Relaxed structures from a DFT study of Bi on La's site in LaAlO3 (R-3c)

They can include metastable forms and reference structures, such as a clean host or a free molecule. Learned potentials proposed many of the starting structures, and made any amorphous part.

A periodic cell (Al40BiLa39O120, charge -1, atomic moments summing to 0.9 μB), relaxed in r2SCAN:
200
Lattice="-2.6844 -4.6495 13.1107 8.0532 7.7492 8.7405 -13.4219 1.5498 4.3702" pbc="T T T"
La -5.364 0.003 3.279
O -2.835 -0.002 3.285
Bi 0.001 0.01 3.278
O -1.246 2.154 3.273
O 1.416 2.448 3.277
Al -8.05 1.549 4.377
Al -2.678 1.549 4.38
O -4.129 0.931 5.446
O -2.528 3.129 5.433
O 2.862 3.118 5.441
La -2.652 -1.529 5.455
O -6.789 0.633 5.465
O -9.454 0.919 5.491
O -7.875 3.102 5.459
La -5.364 3.103 5.46
La 0.002 3.07 5.457
O -1.494 0.691 5.602
O 1.334 0.955 5.597
Al -5.364 0.002 6.552
Al 0.001 0.002 6.574
Al 2.685 4.649 6.554
O -6.629 -0.919 7.645
O -3.941 -0.63 7.639
La -8.049 1.547 7.65
O -9.321 3.719 7.638
O -3.949 3.737 7.642
O 1.424 3.73 7.645
O -1.261 4.007 7.644
O 4.106 4.009 7.647
La 5.375 6.202 7.642
O -1.259 -0.911 7.682
O -9.319 -0.629 7.659
O -10.926 1.544 7.657
O -5.53 1.55 7.653
O -0.156 1.543 7.7
La -2.674 1.552 7.657
O -6.633 4.015 7.651
Al -8.056 -1.546 8.745
Al -2.683 -1.543 8.739
Al -5.367 3.103 8.743
Al 0.005 3.1 8.749
Al -10.743 3.095 8.752
O 6.564 7.079 9.708
O -1.424 -2.458 9.836
O -4.115 -2.172 9.819
La -10.763 0.013 9.827
O -7.878 0.002 9.834
La -5.366 0.008 9.836
O -2.531 0.017 9.831
La 0.001 -0.001 9.833
O -9.455 2.184 9.818
O -4.111 2.197 9.847
O -6.785 2.47 9.839
La -8.055 4.645 9.832
La 2.692 4.649 9.836
O -5.204 4.655 9.831
La -2.684 4.653 9.834
O 0.171 4.654 9.828
O -1.416 6.828 9.823
O 1.257 7.123 9.833
O 1.268 2.194 9.852
O -1.421 2.483 9.855
O 3.925 6.834 9.853
O -13.26 -0.08 9.961
Al -8.05 1.55 10.925
Al -2.685 1.556 10.934
Al -5.368 6.201 10.921
Al 0.004 6.2 10.925
Al 5.376 6.206 10.917
O -3.943 -3.74 11.973
O -10.904 -1.552 12.022
O -5.525 -1.552 12.026
La -2.687 -1.553 12.011
O -0.167 -1.555 12.033
La -13.423 -1.542 12.026
La -8.051 -1.548 12.019
O -9.317 0.635 12.015
O -3.948 0.639 12.024
O 1.427 0.628 12.023
O -6.63 0.914 12.018
O -1.262 0.915 12.024
La -10.739 3.096 12.028
O -8.21 3.098 12.022
La -5.371 3.105 12.024
O -2.852 3.1 12.031
La 0.004 3.098 12.024
O 2.526 3.098 12.03
O -6.631 5.287 12.017
O -1.257 5.279 12.016
O 4.12 5.282 12.024
O -3.944 5.564 12.02
O 1.43 5.565 12.015
O -0.16 7.746 12.023
O -5.533 7.751 11.98
La -2.687 7.753 12.012
O -12.003 0.913 12.062
Al -10.738 -0.002 13.119
Al -5.371 0.004 13.116
Al 0.001 -0.001 13.117
Al -2.683 4.65 13.116
Al -8.052 4.65 13.114
Al 2.693 4.654 13.115
O -2.526 -3.009 14.065
O -4.03 8.344 14.07
La -10.736 -3.1 14.203
O -7.884 -3.095 14.197
La -5.345 -3.112 14.21
O -9.474 -0.918 14.203
O -4.122 -0.892 14.229
O -12.154 -0.64 14.226
O -6.799 -0.621 14.202
O -1.416 -0.604 14.232
O -10.566 1.548 14.216
La -2.687 1.549 14.207
La 2.687 1.549 14.207
La -8.053 1.552 14.206
O -5.21 1.564 14.198
O 0.177 1.558 14.197
O -6.793 3.735 14.204
O -1.42 3.726 14.203
O 3.94 3.732 14.21
O -9.471 4.015 14.214
O -4.108 4.027 14.21
O 1.262 4.028 14.208
O -7.898 6.189 14.215
La -5.369 6.233 14.21
O -2.5 6.183 14.219
La 0.001 6.204 14.208
O 2.859 6.204 14.2
Al -13.424 -1.553 15.299
Al -8.047 -1.55 15.293
Al -2.684 -1.554 15.288
Al -10.734 3.099 15.304
Al -5.37 3.109 15.294
Al 0.002 3.1 15.296
Al -2.69 7.75 15.289
O -14.688 -2.472 16.347
O -9.311 -2.468 16.385
O -12.004 -2.193 16.401
O -6.617 -2.185 16.375
La -10.744 -0.009 16.394
O -8.214 -0.002 16.394
La -5.37 0.006 16.388
O -2.854 -0.015 16.407
La -0.002 -0.004 16.39
O -6.63 2.187 16.389
O -1.26 2.173 16.385
O -9.313 2.466 16.395
O -3.945 2.464 16.387
O 1.424 2.467 16.383
La -8.053 4.649 16.39
O -0.169 4.647 16.395
O -5.534 4.655 16.387
La -2.687 4.653 16.39
La 2.692 4.655 16.386
O 5.211 4.651 16.385
O -3.949 6.837 16.384
O -6.616 7.132 16.384
Al -2.683 1.545 17.486
Al -8.055 1.551 17.483
Al 2.682 1.55 17.476
Al -5.365 6.208 17.489
La -13.451 -1.57 18.584
O -12.164 0.626 18.574
O -6.796 0.645 18.577
O -1.426 0.63 18.579
O -9.48 0.917 18.576
O -4.11 0.933 18.581
O 1.257 0.923 18.57
O -7.895 3.099 18.574
La -5.372 3.106 18.574
O -2.506 3.099 18.57
La 0.004 3.1 18.574
O 2.841 3.104 18.556
O -4.097 5.264 18.555
O 1.259 5.286 18.578
O -6.802 5.553 18.555
O -1.422 5.575 18.581
Al -10.743 -0.005 19.665
Al -5.367 0.005 19.662
Al 2.685 4.65 19.659
Al -8.053 4.652 19.663
Al -2.681 4.65 19.664
O -3.943 3.728 20.749
O -10.909 1.545 20.758
O -5.53 1.546 20.76
La -2.681 1.548 20.755
O -0.162 1.547 20.764
La -8.051 1.552 20.757
O -9.316 3.731 20.752
O 1.426 3.731 20.758
O -6.629 4.011 20.753
O -1.258 4.016 20.759
Al -5.365 3.098 21.846
Al 5.369 3.101 21.835
Al 0.002 3.102 21.854
O -9.479 2.178 22.931
O -6.786 2.46 22.934
La -8.053 4.65 22.947
O -5.195 4.645 22.939

A periodic cell (Al16BiLa15O48, charge -1, atomic moments summing to 0.8 μB), relaxed in r2SCAN with forces of up to 0.10 eV/Å left:
80
Lattice="-5.3688 3.0997 8.7405 -5.3688 -3.0997 -8.7405 0 -6.1993 8.7405" pbc="T T T"
Bi -5.348 -3.034 -5.489
O -6.723 -2.401 -3.324
O -5.31 -4.732 -3.216
O -3.919 -2.38 -3.187
Al -5.373 -3.118 -2.208
O -5.445 -1.504 -1.183
La -5.364 -6.204 -1.135
O -6.767 -3.847 -1.134
La -8.053 -1.599 -1.127
La -2.689 -1.562 -1.107
O -4.105 -3.845 -0.997
Al -5.378 -0.013 -0.02
O -6.65 -5.585 0.91
O -1.349 -0.975 0.946
O -9.327 -0.94 0.881
O -3.982 -5.603 1.022
O -3.989 -0.856 0.968
La -5.365 -3.096 1.054
O -6.666 -0.84 1.121
O -7.929 -3.212 1.182
O -2.713 -3.229 1.193
O -5.335 -7.931 1.303
Al -5.368 -6.2 2.175
Al -8.072 -1.579 2.164
Al -2.672 -1.576 2.162
O -5.425 -4.518 3.065
O -8.232 0.067 3.142
O -2.652 0.076 3.118
La -2.673 -4.668 3.245
O -9.385 -2.405 3.237
La -5.358 -0.008 3.244
O -6.809 -6.784 3.281
La -8.064 -4.643 3.265
O -4.101 -2.185 3.274
O -4.009 -6.749 3.402
O -1.473 -2.407 3.372
O -6.766 -2.207 3.411
Al -5.369 -3.115 4.348
Al -8.057 1.543 4.355
Al -2.683 1.533 4.353
O -9.352 -3.975 5.349
O -3.959 -3.999 5.279
O -6.656 0.627 5.271
La -5.377 -6.276 5.413
O -6.647 -4.041 5.418
La -2.667 -1.57 5.414
La -8.068 -1.547 5.428
O -3.982 0.607 5.405
O -1.266 -3.964 5.487
O -8.07 -6.319 5.595
O -2.554 -6.302 5.577
O -5.325 -1.697 5.617
Al -8.055 -4.67 6.54
Al -2.684 -4.666 6.533
Al -5.375 -0.023 6.531
O -5.403 1.659 7.429
O -8.052 -3.013 7.474
O -2.792 -3.026 7.492
O -4.094 -5.377 7.592
La -5.374 -3.131 7.632
O -6.782 -0.656 7.638
O -9.462 -5.292 7.681
O -6.78 -5.365 7.759
O -1.397 -5.314 7.796
O -4.098 -0.684 7.785
Al -8.061 -1.572 8.71
Al -2.687 -1.575 8.717
Al -5.377 3.06 8.72
O -6.655 -2.413 9.688
La -8.062 -4.683 9.814
La -2.678 -4.66 9.823
O -3.959 -2.424 9.837
O -5.299 -4.732 9.898
La -5.377 0.014 9.855
Al -5.366 -3.127 10.9
O -5.428 -1.536 11.913
O -6.757 -3.859 11.966
O -4.086 -3.849 12.114
Al -5.371 -0.015 13.076
La -5.36 -3.103 14.165

A periodic cell (Al40BiLa39O120, charge -1, atomic moments summing to 0.8 μB), relaxed in r2SCAN:
200
Lattice="-2.6844 -4.6495 13.1107 8.0532 7.7492 8.7405 -13.4219 1.5498 4.3702" pbc="T T T"
Bi 0.061 0.044 3.239
O -2.75 0.077 3.163
La -5.36 0 3.273
O 1.397 2.57 3.388
Al -8.055 1.55 4.374
Al -2.682 1.55 4.372
La -2.661 -1.54 5.443
O -6.714 0.623 5.358
O -4.048 0.746 5.426
La -0.012 3.032 5.435
O -1.414 0.674 5.484
O -9.388 0.81 5.507
La -5.353 3.099 5.454
O -7.895 3.036 5.55
O -2.618 3.027 5.582
O 2.868 3.034 5.558
Al -5.362 -0.005 6.549
Al 0.002 0.001 6.556
Al -2.683 4.647 6.553
Al 2.683 4.64 6.551
O -5.477 1.635 7.526
La -2.674 1.544 7.637
O -10.982 1.611 7.56
La -8.021 1.552 7.642
O -0.129 1.599 7.595
O -9.386 3.822 7.623
O 1.34 3.853 7.632
La 5.368 6.193 7.65
O -6.699 -0.761 7.663
O -1.324 -0.816 7.65
O -4.014 -0.621 7.745
O -4.033 3.907 7.665
O -9.378 -0.588 7.766
O -6.709 4.023 7.761
O -1.346 4.008 7.751
O 4.018 4.015 7.754
Al -2.678 -1.555 8.733
Al -8.049 -1.547 8.742
Al -5.36 3.1 8.745
Al 0.005 3.095 8.741
Al -10.736 3.109 8.752
O -1.34 -2.479 9.732
O -9.374 2.153 9.692
O -4.018 2.178 9.726
O 1.352 2.186 9.742
O -1.334 6.825 9.723
O 4.008 6.837 9.745
O 6.646 6.904 9.708
O -4.027 -2.31 9.833
La -10.747 0.005 9.825
La -5.362 0.004 9.831
La 0.009 0.004 9.821
O -6.695 2.302 9.828
La -8.043 4.649 9.832
La -2.685 4.641 9.834
La 2.696 4.654 9.831
O -4.014 6.934 9.82
O 1.337 6.983 9.842
O -2.541 -0.071 9.93
O -13.287 -0.049 9.896
O -1.334 2.34 9.856
O 0.142 4.581 9.92
O -7.914 -0.094 9.962
O -12.004 2.37 9.959
O -5.251 4.561 9.964
Al -5.364 -3.098 10.928
Al -8.049 1.545 10.922
Al -2.683 1.555 10.924
Al -5.366 6.199 10.931
Al -0.002 6.195 10.923
Al 5.374 6.192 10.924
O -10.839 -1.478 11.911
O -5.518 -1.469 11.902
O -0.096 -1.458 11.888
O -8.168 3.182 11.894
O -2.833 3.172 11.921
O 2.582 3.183 11.905
O -0.142 7.813 11.931
O -5.477 7.852 11.858
La -8.054 -1.553 12.02
La -2.671 -1.539 11.998
O -9.403 0.795 12.018
O -4.032 0.771 12.003
O 1.341 0.801 12.034
La -10.735 3.098 12.021
La -5.37 3.108 12.031
La 0.01 3.104 12.011
O -1.35 5.404 11.993
O -6.719 5.453 12.029
O 3.992 5.472 12.022
La -2.683 7.731 12.015
O -4.013 -3.687 12.137
O -12.095 0.881 12.133
O -6.717 0.929 12.139
O -1.346 0.926 12.128
O -4.036 5.579 12.145
O 1.326 5.561 12.128
Al -10.735 -0.008 13.11
Al -5.365 -0.005 13.108
Al 0.001 -0.003 13.107
Al -8.053 4.647 13.11
Al -2.683 4.65 13.114
Al 2.688 4.652 13.111
Al -5.372 9.28 13.107
O -3.976 8.329 14.01
O -9.38 -0.911 14.094
O -4.006 -0.945 14.062
O -6.701 3.726 14.093
O -1.332 3.712 14.088
O 4.041 3.732 14.091
La -5.357 -3.107 14.213
O -12.062 -0.814 14.204
O -6.696 -0.778 14.216
O -1.348 -0.828 14.16
La -8.055 1.548 14.211
La 2.686 1.547 14.204
La -2.678 1.556 14.197
O -9.381 3.838 14.2
O 1.352 3.847 14.193
O -4.014 3.882 14.224
La 0.007 6.199 14.198
O -7.927 -3.167 14.291
O -10.632 1.463 14.316
O -5.222 1.474 14.302
O 0.115 1.456 14.327
O -7.981 6.103 14.313
O -2.494 6.122 14.296
O 2.795 6.11 14.325
La -5.382 6.243 14.254
O -2.58 -3.247 14.41
Al -13.421 -1.551 15.302
Al -8.053 -1.556 15.293
Al -2.686 -1.539 15.307
Al -10.732 3.097 15.3
Al -5.365 3.096 15.299
Al 0.003 3.1 15.296
Al -2.687 7.73 15.291
O -2.788 0.109 16.239
O -8.184 0.058 16.297
O -5.503 4.681 16.316
O -0.12 4.743 16.262
O 5.229 4.714 16.293
O -14.776 -2.271 16.424
O -9.415 -2.333 16.366
O -4.1 -2.183 16.401
La -10.738 -0.005 16.392
La -5.367 0.001 16.392
La 0.002 0.007 16.397
O -6.726 2.314 16.369
O -1.331 2.343 16.408
La -2.686 4.643 16.391
La 2.691 4.649 16.389
La -8.047 4.656 16.392
O -3.957 6.834 16.376
O -12.091 -2.182 16.507
O -6.74 -2.209 16.492
O -9.408 2.452 16.499
O -4.029 2.462 16.501
O 1.35 2.487 16.498
O -6.794 6.973 16.494
Al -2.683 1.538 17.48
Al 2.689 1.55 17.482
Al -8.055 1.55 17.481
Al -5.367 6.194 17.475
O -12.077 0.618 18.464
O -6.713 0.642 18.474
O -1.343 0.613 18.466
O -4.031 5.276 18.497
O 1.343 5.258 18.461
La -13.423 -1.553 18.577
O -4.021 0.74 18.557
O -9.389 0.785 18.589
O 1.34 0.793 18.577
La -5.364 3.104 18.568
La -0.001 3.096 18.575
O -6.683 5.425 18.62
O -1.341 5.408 18.56
O -7.917 3.034 18.668
O -2.571 3.011 18.691
O 2.838 3.026 18.681
Al -10.734 -0.006 19.665
Al -2.683 4.645 19.67
Al -8.048 4.651 19.668
O -5.47 1.629 20.639
O -10.881 1.613 20.66
O -0.138 1.614 20.662
O -9.399 3.864 20.744
La -2.688 1.528 20.752
La -8.041 1.551 20.756
O -4.025 3.888 20.78
O 1.346 3.866 20.755
La -5.362 6.196 20.753
O -6.718 4.006 20.876
O -1.338 4.016 20.857
Al -5.365 3.092 21.853
Al -0.002 3.097 21.853
O -9.391 2.164 22.826
La -2.687 4.641 22.945
La -8.047 4.652 22.938
O -5.264 4.561 23.07

A periodic cell (Al16BiLa15O48), relaxed in r2SCAN:
80
Lattice="-5.3688 3.0997 8.7405 -5.3688 -3.0997 -8.7405 0 -6.1993 8.7405" pbc="T T T"
Al -5.368 -3.106 -8.728
Bi -5.318 -3.139 -5.414
Al -8.042 -1.565 -4.373
O -5.201 -4.634 -3.306
O -4.133 -2.176 -3.303
O -6.813 -2.472 -3.245
Al -5.365 -3.105 -2.184
La -5.363 -6.208 -1.084
O -6.604 -4.039 -1.081
O -3.921 -3.739 -1.117
La -8.051 -1.56 -1.09
O -5.519 -1.566 -1.08
La -2.672 -1.55 -1.088
Al -5.365 -0.006 0.004
O -5.213 -7.744 1.078
O -6.805 -5.571 1.124
O -4.12 -5.286 1.074
O -7.891 -3.097 1.081
La -5.365 -3.11 1.094
O -2.527 -3.106 1.097
O -9.497 -0.921 1.126
O -4.124 -0.929 1.113
O -6.809 -0.626 1.093
O -1.454 -0.64 1.053
Al -5.359 -6.217 2.192
Al -8.052 -1.564 2.188
Al -2.672 -1.547 2.188
O -6.594 -7.147 3.301
O -3.905 -6.816 3.256
La -8.042 -4.662 3.278
O -5.516 -4.662 3.286
La -2.685 -4.662 3.279
O -9.283 -2.505 3.29
O -3.916 -2.481 3.299
O -6.61 -2.185 3.264
O -1.221 -2.164 3.254
O -8.253 -0.018 3.296
La -5.353 -0.005 3.276
O -2.865 -0.012 3.285
Al -2.684 -7.748 4.372
Al -10.73 -3.106 4.368
Al -5.362 -3.107 4.375
O -1.434 -3.722 5.447
O -7.9 -6.201 5.456
La -5.372 -6.212 5.46
O -2.522 -6.201 5.46
O -9.49 -4.014 5.492
O -4.118 -4.024 5.485
O -6.802 -3.737 5.45
La -8.046 -1.562 5.471
O -5.214 -1.554 5.46
La -2.68 -1.556 5.463
O -6.811 0.624 5.48
O -4.12 0.915 5.451
Al -8.045 -4.658 6.56
Al -2.679 -4.655 6.558
Al -5.364 -0.01 6.558
O -6.609 -5.294 7.632
O -1.235 -5.29 7.624
O -3.923 -0.646 7.629
O -9.294 -5.58 7.667
O -3.924 -5.584 7.663
O -8.198 -3.112 7.656
La -5.354 -3.109 7.655
O -2.829 -3.116 7.662
O -6.609 -0.927 7.667
O -5.51 1.538 7.655
Al -8.046 -1.557 8.743
Al -2.679 -1.56 8.742
La -8.061 -4.659 9.84
O -5.203 -4.651 9.827
La -2.668 -4.666 9.848
O -4.119 -2.176 9.825
La -5.371 -0.003 9.842
O -6.804 -2.476 9.855
Al -5.363 -3.109 10.925
O -6.61 -4.045 12.029
O -3.921 -3.737 12.002
O -5.527 -1.563 12.029
La -5.364 -3.109 14.207

A periodic cell (Al16BiLa15O48), relaxed in HSE06:
80
Lattice="-5.3688 3.0997 8.7405 -5.3688 -3.0997 -8.7405 0 -6.1993 8.7405" pbc="T T T"
Bi -5.378 -3.178 -5.511
Al -2.693 -1.556 -4.373
O -5.162 -4.631 -3.312
O -6.802 -2.473 -3.263
O -4.093 -2.133 -3.231
Al -5.361 -3.103 -2.197
La -5.362 -6.206 -1.093
O -6.619 -4.065 -1.118
O -3.935 -3.737 -1.098
La -8.047 -1.563 -1.1
O -5.564 -1.58 -1.064
La -2.686 -1.559 -1.099
Al -10.734 -0.002 -0.002
Al -5.366 -0.007 -0.003
O -5.161 -7.726 1.053
O -6.796 -5.578 1.098
O -4.11 -5.246 1.108
O -7.859 -3.084 1.059
La -5.367 -3.108 1.089
O -2.476 -3.085 1.072
O -9.5 -0.929 1.12
O -4.115 -0.935 1.096
O -6.805 -0.595 1.114
O -1.425 -0.583 1.12
Al -5.359 -6.217 2.187
Al -8.05 -1.561 2.188
Al -2.685 -1.552 2.182
O -6.611 -7.186 3.248
O -3.913 -6.799 3.272
La -8.043 -4.664 3.278
O -5.566 -4.676 3.298
La -2.688 -4.673 3.28
O -9.287 -2.538 3.26
O -3.918 -2.522 3.263
O -6.61 -2.176 3.268
O -1.214 -2.139 3.26
O -8.278 -0.028 3.305
La -5.36 -0.007 3.276
O -2.901 -0.03 3.304
Al -10.726 -3.107 4.369
Al -5.363 -3.109 4.371
Al -2.674 1.535 4.363
O -7.853 -6.186 5.426
La -5.366 -6.224 5.448
O -2.473 -6.186 5.439
O -5.165 -1.541 5.437
O -9.489 -4.034 5.474
O -4.118 -4.039 5.468
O -6.801 -3.694 5.477
O -1.431 -3.688 5.466
La -8.056 -1.55 5.456
La -2.677 -1.552 5.459
O -6.794 0.617 5.458
O -4.108 0.949 5.485
Al -8.047 -4.659 6.554
Al -2.681 -4.656 6.552
Al -5.366 -0.01 6.553
O -9.298 -5.626 7.629
O -3.931 -5.618 7.628
O -6.613 -5.286 7.635
O -1.242 -5.281 7.636
La -5.365 -3.117 7.641
O -6.621 -0.965 7.625
O -3.934 -0.637 7.641
O -8.244 -3.129 7.672
O -2.874 -3.127 7.669
O -5.563 1.523 7.677
Al -8.047 -1.559 8.738
Al -2.681 -1.561 8.736
La -8.058 -4.658 9.833
La -2.677 -4.652 9.834
O -5.168 -4.64 9.806
O -6.796 -2.481 9.834
La -5.367 -0.016 9.827
O -4.109 -2.152 9.85
Al -5.367 -3.109 10.921
O -6.622 -4.072 11.993
O -3.932 -3.733 12.01
O -5.567 -1.569 12.036
La -5.362 -3.112 14.2

A periodic cell (Al16BiLa15O48, charge -1, net moment 1 μB), relaxed in HSE06:
80
Lattice="-5.3688 3.0997 8.7405 -5.3688 -3.0997 -8.7405 0 -6.1993 8.7405" pbc="T T T"
Bi -5.369 -3.094 -5.458
O -5.336 -4.529 -3.453
O -6.785 -2.292 -3.156
O -4.028 -2.113 -3.169
Al -5.347 -3.102 -2.196
O -3.931 -3.953 -1.254
La -5.355 -6.208 -1.091
O -6.609 -4.063 -1.111
La -8.044 -1.556 -1.099
La -2.667 -1.562 -1.098
O -5.404 -1.673 -0.951
Al -10.734 -0.008 0.006
Al -5.366 -0.007 -0.012
O -8.042 -2.994 0.931
O -2.705 -3.012 0.924
O -5.341 -7.652 0.953
O -1.508 -0.654 0.984
O -4.144 -5.257 1.071
La -5.362 -3.098 1.092
O -6.821 -0.608 1.061
O -6.814 -5.397 1.242
O -4.15 -0.762 1.218
O -9.491 -0.731 1.251
Al -5.351 -6.205 2.191
Al -2.692 -1.563 2.177
Al -8.045 -1.542 2.187
O -3.83 -6.876 3.14
O -1.335 -2.516 3.122
O -6.625 -2.393 3.115
O -6.594 -7.176 3.268
La -8.047 -4.649 3.27
La -2.676 -4.648 3.281
O -9.298 -2.487 3.272
O -3.966 -2.514 3.253
La -5.364 -0.004 3.265
O -5.416 -4.766 3.432
O -7.905 -0.099 3.43
O -2.841 -0.117 3.41
Al -5.372 -3.103 4.365
Al 0 -3.096 4.362
Al -2.677 1.54 4.355
O -8.01 -6.088 5.302
O -2.612 -6.078 5.334
O -5.344 -1.441 5.304
La -5.344 -6.227 5.448
La -8.053 -1.523 5.444
La -2.662 -1.534 5.428
O -6.803 -3.68 5.47
O -1.414 -3.684 5.495
O -4.095 0.963 5.477
O -9.476 -3.819 5.617
O -4.111 -3.839 5.601
O -6.759 0.838 5.62
Al -8.033 -4.646 6.557
Al -2.667 -4.648 6.562
Al -5.348 -0.001 6.553
O -6.585 -5.468 7.476
O -1.21 -5.449 7.502
O -3.912 -0.834 7.474
O -3.915 -5.607 7.644
La -5.359 -3.105 7.643
O -6.603 -0.948 7.647
O -9.276 -5.6 7.653
O -8.047 -3.224 7.819
O -2.705 -3.224 7.812
O -5.342 1.435 7.803
Al -8.05 -1.561 8.739
Al -2.685 -1.558 8.732
O -5.345 -4.546 9.683
La -2.665 -4.676 9.845
O -4.136 -2.136 9.821
La -8.069 -4.654 9.872
La -5.381 0.028 9.859
O -6.806 -2.281 9.991
Al -5.355 -3.092 10.925
O -3.896 -3.891 11.856
O -6.566 -4.026 12.037
O -5.341 -1.66 12.182
Al -8.028 -4.641 13.113
La -5.36 -3.099 14.205

A periodic cell (Al16BiLa15O48, charge -2, net moment 2 μB), relaxed in HSE06:
80
Lattice="-5.3688 3.0997 8.7405 -5.3688 -3.0997 -8.7405 0 -6.1993 8.7405" pbc="T T T"
Bi -5.299 -3.021 -5.472
O -5.178 -4.683 -3.231
O -6.818 -2.328 -3.143
O -3.974 -2.118 -3.07
Al -5.362 -3.103 -2.181
O -6.694 -4.062 -1.176
La -5.374 -6.188 -1.12
O -3.999 -3.823 -1.066
La -8.05 -1.552 -1.099
La -2.676 -1.546 -1.071
O -5.54 -1.631 -0.959
Al -2.688 -4.656 0.003
O -5.206 -7.599 0.876
O -9.332 -0.877 0.937
O -7.847 -3.041 1.015
O -2.516 -3.036 0.981
O -6.752 -5.469 1.081
La -5.363 -3.095 1.088
O -4.063 -0.813 1.099
O -1.448 -0.627 1.057
O -4.071 -5.21 1.181
O -6.719 -0.576 1.223
Al -5.368 -6.191 2.169
Al -8.056 -1.558 2.183
Al -2.674 -1.553 2.184
O -6.741 -7.104 3.145
O -4.046 -2.5 3.149
O -9.36 -2.555 3.168
O -3.908 -6.758 3.282
La -8.063 -4.672 3.267
La -2.674 -4.633 3.275
O -1.424 -2.459 3.284
O -6.702 -2.271 3.31
La -5.369 -0.019 3.284
O -5.582 -4.708 3.365
O -8.209 -0.088 3.395
O -2.88 -0.08 3.375
Al -5.369 -3.104 4.372
Al -0.003 -3.098 4.366
Al -2.681 1.542 4.366
O -7.869 -6.118 5.345
La -5.358 -6.27 5.407
O -2.463 -6.143 5.377
O -4.044 -3.95 5.431
O -9.399 -3.939 5.435
O -5.147 -1.492 5.374
La -2.612 -1.522 5.423
O -6.72 0.697 5.44
La -8.074 -1.542 5.46
O -4.066 0.969 5.542
O -6.722 -3.674 5.587
O -1.36 -3.709 5.576
Al -2.687 -4.659 6.545
Al -5.36 -0.008 6.549
Al -8.05 -4.654 6.552
O -9.39 -5.61 7.503
O -4.017 -5.618 7.525
O -6.685 -0.983 7.537
O -1.325 -5.372 7.635
La -5.373 -3.108 7.646
O -6.701 -5.391 7.658
O -2.886 -3.174 7.742
O -3.998 -0.709 7.659
O -5.553 1.477 7.713
O -8.235 -3.18 7.752
Al -5.372 -6.198 8.74
Al -0.004 -6.195 8.729
Al -2.692 -1.544 8.741
O -5.172 -4.565 9.708
La -2.659 -4.66 9.831
O -6.752 -2.386 9.838
La -8.113 -4.675 9.875
O -4.069 -2.116 9.929
La -5.371 0.074 9.869
Al -5.372 -3.107 10.918
O -6.669 -4.098 11.909
O -4.004 -3.846 12.005
O -5.524 -1.658 12.134
Al -8.045 -4.645 13.12
La -5.362 -3.095 14.199

A periodic cell (Al16BiLa15O48, charge -2), relaxed in HSE06:
80
Lattice="-5.3688 3.0997 8.7405 -5.3688 -3.0997 -8.7405 0 -6.1993 8.7405" pbc="T T T"
Bi -5.358 -3.096 -5.48
O -5.327 -4.556 -3.411
O -6.774 -2.302 -3.176
O -3.976 -2.109 -3.093
Al -5.34 -3.106 -2.193
O -3.936 -3.958 -1.233
La -5.356 -6.205 -1.096
O -6.616 -4.061 -1.112
La -8.041 -1.553 -1.096
La -2.662 -1.569 -1.1
O -5.426 -1.674 -0.959
Al -5.366 -0.007 -0.02
O -8.039 -3.002 0.937
O -2.711 -3.033 0.94
O -1.55 -0.69 0.897
O -5.344 -7.672 0.979
O -6.819 -0.613 1.047
O -4.151 -5.273 1.064
La -5.356 -3.098 1.093
O -6.814 -5.405 1.229
O -9.47 -0.751 1.21
O -4.158 -0.786 1.197
Al -5.355 -6.2 2.2
Al -2.684 -1.557 2.179
Al -8.033 -1.539 2.183
O -1.389 -2.58 3.146
O -6.634 -2.403 3.115
O -3.806 -6.786 3.168
O -6.624 -7.13 3.267
La -8.044 -4.648 3.271
La -2.677 -4.642 3.292
O -9.308 -2.461 3.273
O -3.984 -2.502 3.25
La -5.364 0.004 3.255
O -5.432 -4.75 3.424
O -7.81 -0.098 3.417
O -2.928 -0.093 3.388
Al -5.375 -3.099 4.368
Al -0.008 -3.095 4.368
O -8.005 -6.091 5.315
O -5.34 -1.443 5.308
La -5.335 -6.257 5.43
O -2.597 -6.085 5.356
La -8.068 -1.51 5.429
La -2.638 -1.522 5.396
O -6.809 -3.67 5.472
O -1.409 -3.689 5.51
O -4.079 0.965 5.487
O -9.47 -3.828 5.609
O -4.111 -3.848 5.595
O -6.737 0.837 5.608
Al -5.341 -0.006 6.55
Al -8.027 -4.644 6.561
Al -2.668 -4.649 6.568
O -6.576 -5.461 7.47
O -1.196 -5.426 7.505
O -3.907 -0.834 7.468
O -3.914 -5.608 7.646
La -5.358 -3.106 7.642
O -6.608 -0.943 7.646
O -9.276 -5.593 7.655
O -8.051 -3.229 7.823
O -2.713 -3.228 7.819
O -5.333 1.435 7.788
Al -8.048 -1.57 8.744
Al -2.691 -1.561 8.729
Al -5.37 3.084 8.736
O -5.336 -4.551 9.691
O -4.141 -2.126 9.821
La -8.095 -4.672 9.903
La -2.652 -4.697 9.859
La -5.387 0.055 9.884
O -6.805 -2.289 9.985
Al -5.358 -3.085 10.921
O -3.905 -3.865 11.867
O -6.568 -4.004 12.039
O -5.332 -1.647 12.176
Al -2.68 -4.655 13.089
Al -8.035 -4.647 13.113
La -5.369 -3.102 14.199
